HSE06 predicts that TlCuWS4 (I-4, #82) has a computed Eg^dir of 2.66 eV. HSE06 gives I-Cu2WS4 a computed Eg^dir of 2.69 eV. HSE06+D3 predicts that TlAlSe2 (C2/m, #12) has a computed Eg^dir of 2.77 eV, a crystal density of 5.82 g/cm3 and an energy above the lowest-energy combination of other phases of 30 meV/atom. HSE06 gives 1T-PtSe2 (P-3m1) a computed Eg^dir of 0.87 eV. HSE06 predicts that TlAsSe2 (P21, #4) has a computed Eg^dir of 1.92 eV. r2SCAN gives Mg3AlP3 (P2/m, #10) a computed Eg^dir of 2.13 eV. HSE06 predicts that N-wollastonite (YSiO2N) (C2/c) has a computed Eg^dir of 5.71 eV. HSE06 predicts that LuSnSbO6 (Pna21, #33) has a computed Eg^dir of 4.14 eV. HSE06+D3 gives CaPb(BO3)2 (R-3, #148) a computed Eg^dir of 4.53 eV, a crystal density of 5.33 g/cm3 and an energy above the lowest-energy combination of other phases of -6 meV/atom. r2SCAN gives Bi2UO6 (P-3m1) a computed Eg^dir of 2.02 eV. HSE06 gives Ag5Ga5Te6S4 (P2) a computed Eg^dir of 1.40 eV. HSE06 gives Y2HfS5 (Pnma, #62) a computed Eg^dir of 2.05 eV. HSE06 predicts that K2HfI6 (P-3, #147) has a computed Eg^dir of 3.26 eV. HSE06 predicts that Be4Te3Se (Pmn21, #31) has a computed Eg^dir of 3.07 eV, a crystal density of 4.94 g/cm3 and an energy above the lowest-energy combination of other phases of 24 meV/atom. HSE06 gives LiCuSe (P4/nmm, #129) a computed Eg^dir of 1.81 eV. HSE06 gives cubic K2SiH6 (Fm-3m, #225) a computed Eg^dir of 3.57 eV. r2SCAN predicts that Mg3(BO3)2 (R-3c, #167) has a computed Eg^dir of 4.95 eV. HSE06 gives CaBeO2 (P3121, #152) a computed Eg^dir of 7.13 eV. HSE06 gives RbAu (Fm-3m, #225) a computed Eg^dir of 2.64 eV and a computed Eg (with SOC) of 2.60 eV. HSE06 gives In3TaS4 (I-43m, #217) a computed Eg^dir of 2.62 eV. HSE06 predicts that Ba2Ca(O2)3 (C2/c, #15) has a computed Eg^dir of 3.91 eV. HSE06 gives Na3AlO3 (C2/m, #12) a computed Eg^dir of 4.75 eV. HSE06 gives ZnSnF6 (R-3, #148) a computed Eg^dir of 6.21 eV. HSE06+D3 gives BiI3 (P-31m, #162) a computed Eg^dir of 2.77 eV, a crystal density of 6.08 g/cm3 and an energy above the lowest-energy combination of other phases of -142 meV/atom. Experimentally, BiI3 (R-3) has a smallest direct gap of 1.96 eV (single crystal, spectroscopic ellipsometry). Experimentally, BiI3 (hexagonal, R-3) has a density of 5.78 g/cm³ (298 K). HSE06 predicts that Ba2PtH6 (I4/mmm) has a computed Eg^dir of 2.10 eV. HSE06 predicts that WO3 (P21/c, #14) has a computed Eg^dir of 3.25 eV. In experiments on WO3 (monoclinic, P21/c), the band gap is 2.8 eV. HSE06 gives RbSiHSe (C2/m, #12) a computed Eg^dir of 1.63 eV. HSE06 gives BaGeCl4 (P21, #4) a computed Eg^dir of 4.72 eV. HSE06 predicts that GaAlPSe (P-3m1, #164) has a computed Eg^dir of 1.98 eV. HSE06 predicts that ZnHTe (P3m1, #156) has a computed Eg^dir of 2.11 eV. r2SCAN predicts that Na2MgF4 (I4/mmm) has a computed Eg^dir of 7.03 eV. HSE06 predicts that Al2TeS2 (Cmc21) has a computed Eg^dir of 3.12 eV.